First-principles data

crystal  space group  method  result  experimental value
NaNbS6  No. 9  HSE06  calculated min. direct gap 1.80 eV; calculated band gap including spin-orbit coupling 1.79 eV  -
zinc antimony nitride  No. 44  HSE06  calculated min. direct gap 1.02 eV; calculated band gap including spin-orbit coupling 0.98 eV  Zn2SbN3 (alloy, P63mc): band gap = 1.55 eV (film, 4.25 K, near-band-edge photoluminescence)
Ga3AlO6  Cm  HSE06  calculated min. direct gap 4.65 eV  Al0.5Ga1.5O3 (alloy, monoclinic beta, C2/m): band gap = 5.15 eV (film, XPS energy loss onset)
CsIn2RbTe4  No. 82  HSE06+D3  calculated min. direct gap 1.84 eV; calculated band gap including spin-orbit coupling 1.71 eV; mass density 5.07 g/cm³; energy relative to competing phases 88 meV per atom  -
lead sulphide  No. 63  HSE06  calculated min. direct gap 1.61 eV; calculated band gap including spin-orbit coupling 1.22 eV  PbS (Fm-3m): band gap = 0.41 eV (powder, diffuse reflectance); PbS (rocksalt, Fm-3m): smallest direct gap = 0.41 eV (300 K, direct)
GeMnSr  No. 129  HSE06  calculated min. direct gap 0.30 eV  -
CdMg4S5  No. 119  HSE06  calculated min. direct gap 3.74 eV; calculated band gap including spin-orbit coupling 3.71 eV  -
CsS4ScZn2  No. 164  HSE06  calculated min. direct gap 3.32 eV  -
CrB2O6  P21  HSE06  calculated min. direct gap 3.99 eV  -
As3Ga2InTeZn  No. 31  HSE06  calculated min. direct gap 1.05 eV; calculated band gap including spin-orbit coupling 0.95 eV  -
NbO4Sn2  No. 84  HSE06  calculated min. direct gap 1.87 eV  -
Be2S3Zn  No. 36  HSE06  calculated min. direct gap 4.95 eV; mass density 3.11 g/cm³; energy relative to competing phases 17 meV per atom  -
P9Sb  No. 11  HSE06  calculated min. direct gap 1.82 eV; calculated band gap including spin-orbit coupling 1.63 eV  -
LiGaO2  P-3m1  HSE06  calculated min. direct gap 3.00 eV; calculated band gap including spin-orbit coupling 2.99 eV  LiGaO2 (Pna21): optical gap = 5.6 eV (at an unstated temperature, on a sample made by ion exchange); LiGaO2 (orthorhombic, Pna21): band gap = 5.6 eV
hafnium dioxide  No. 61  HSE06  calculated min. direct gap 5.66 eV  HfO2 (phase not stated): smallest direct gap = 5.9 eV
Ca3NSb  No. 221  HSE06  calculated min. direct gap 1.10 eV; calculated band gap including spin-orbit coupling 0.97 eV  -